When wurtzite boron nitride (+3% uniaxial strain along [0001]) is calculated with LDA, the lowest q = 0 optical phonon frequency ν_opt (minus sign if imaginary) is 471.7 cm⁻¹ and the relative permittivity εr (electronic contribution, averaged over directions) is 4.630. Measurements on unstrained BN (F-43m) find an electronic permittivity of 4.46. When CrMoN3F3 in Cm is calculated with rev-vdW-DF2, the N(E) within ~0.2 eV of EF is 0.208 states/eV per atom, the spin polarization near the Fermi level is 43.26 % and the largest single-site spin moment (m_max) is 1.041 μ_B. We ran PET-OMat-S (machine-learned potential) on Mn3Fe3Sn2N2 in P-4m2 and found that its C44 is 43.33 GPa. When 8H-SiC in P63mc (+3% biaxial strain in the (10-10) plane, other dimensions held) is calculated with PBEsol, the harmonic average of the effective mass of holes over crystal directions is 0.592 m0 and the mean in-plane normal stress in the tension-positive convention is 15.29 GPa. In the lab, unstrained SiC (6H, P63mc) shows a hole mass of 1 m_e. We ran PBE on trigonal MnFe5Se6 in P-3m1, no. 164 (-1.2% biaxial strain in the (0001) plane) and found that its magnetic moment per atom is 0.19 Bohr magnetons per atom. When orthorhombic La2Ag3Cu3Al4 in Amm2, no. 38 (-1.6% uniaxial strain along [010]) is calculated with PBE+D3(BJ), the N(E) within ~0.4 eV of EF is 0.431 states/eV per atom. When cubic lutetium dihydride (-0.75% biaxial strain in the (110) plane) is calculated with r2SCAN+D3(BJ), the mean atomic volume is 10.2 A^3/atom. When unstrained LuH2 (Fm-3m) is measured, the volume is 10.62 Å³/atom (diffraction). When In3As2Sb in P3m1 is calculated with PET-OMat-S (machine-learned potential), the heat of formation is -0.18 eV per atom. We ran PBEsol on trigonal TiVCSn in P3m1, no. 156 (remark: doubtful: it includes the strain energy of another functional's geometry) and found that its heat of formation is 0.13 eV per atom. We ran LDA on tetragonal selenium hydride (H2Se) in P42nm, no. 102 and found that its harmonic average of the effective mass of holes over crystal directions is 0.556 m0. We ran PBEsol on rhombohedral ordered In0.8Ga0.2As0.2Sb0.8 in R-3m, no. 166 (at 0.5 GPa) and found that its mean atomic volume is 25.4 A^3/atom. When monoclinic TiGe2O6 in C2, no. 5 is calculated with PBEsol (remark: doubtful), the harmonic average of the effective mass of holes over crystal directions is 4.000 m0. We ran r2SCAN on InAl2Sb3 in P1 (+3% uniaxial strain along [001]) and found that its length of lattice vector a is 4.421 Å, its cell parameter along the b axis is 7.944 Å, its length of lattice vector c is 11.79 Å, its ρ_calc is 4.659 g/cc, its mean nearest-neighbour distance is 2.706 Å and its distance from antimony to the closest atom in its first coordination shell is 2.649 Å. We ran LAK on rhombohedral Ag3Cu3Sn2 in R3m, no. 160 (remark: doubtful: it includes the strain energy of another functional's geometry) and found that its heat of formation is 0.16 eV per atom. We ran r2SCAN+D3(BJ) on a sheet of NaSbSeTe (+2.4% uniaxial strain along a shortest lattice vector, other dimensions held) and found that its electron affinity is 4.50 eV. We ran PBE on rosiaite-type calcium metaantimonate (+2.4% biaxial strain in the (10-10) plane) and found that its electron band mass is 0.40 m0.